Computed values

In the lab, Cu (Fm-3m) shows a = 3.6 Å (fcc, 293 K) and a density of 8960 kg/m³ (at STP). We ran PBEsol on Cu and found that its unit-cell edge length a is 3.554 Å, its mass density is 9.403 g cm⁻³ and its mean nearest-neighbour distance is 2.513 Å.

We ran EAM (force field) on Ni₄PdPtFe₂ (Pmmm, no. 47) (-1% (001) biaxial strain) and found that its V/N is 11.8 Å3/atom.

When NiFeMn₂ (P4/mmm, no. 123) (-2.25% (100) biaxial strain) is calculated with MEAM (force field), the V/N is 12.1 Å3/atom.

We ran PBE on TiGeSi (F222, no. 22) (-2% uniaxial deformation along [001]) and found that its V/N is 15.0 Å3/atom.

We ran PBEsol on NiAg₂GeO₄ (Pmm2, no. 25) ((001) biaxial strain, ε_∥ = +2%, ε_⊥ = 0) and found that its net spin moment is 0.06 μ_B/atom.

When NbSrO3 (Pnma) is measured, the volume is 13.07 Å³/atom (diffraction). When cubic perovskite NbSrO₃ is calculated with SevenNet-0 (machine-learned potential), the V/N is 13.7 Å3/atom.

When BaMgSe2 (R-3m) is calculated with MACE-MPA-0 (machine-learned potential), the G_H is 18.65 GPa, the Young's modulus E in the Hill approximation is 49.50 GPa, the stiffness matrix element C11 is 67.78 GPa, the stiffness matrix element C12 is 41.34 GPa, the stiffness matrix element C13 is 32.07 GPa and the stiffness matrix element C33 is 83.43 GPa.

When AlGaIn₂S₆ (Cm, no. 8) is calculated with PBE+D3(BJ) (remark: doubtful: it includes the strain energy of another functional's geometry), the E_form is -0.77 eV atom⁻¹.

When AlGaInScO₆ (R3, no. 146) is calculated with PBEsol, the V/N is 10.6 Å3/atom.

When Ti₂ZrPb₃O₉ (Pmm2, no. 25) ((001) biaxial strain, ε_∥ = +1%, ε_⊥ = 0) is calculated with PBEsol, the mean nearest-neighbour distance is 2.022 Å, the shortest Ti–neighbor distance in the first coordination shell is 1.750 Å and the distance from titanium to the furthest atom in its first coordination sphere is 2.033 Å.

We ran PET-OMAD-S (machine-learned potential) on PbSi3C4 (P3m1) and found that its V/N is 12.1 Å3/atom.

We ran PBE on Co₉Rh₃Ta₄ (P6̄m2, no. 187) and found that its largest local spin magnetic moment μ_spin is 0.000 μB.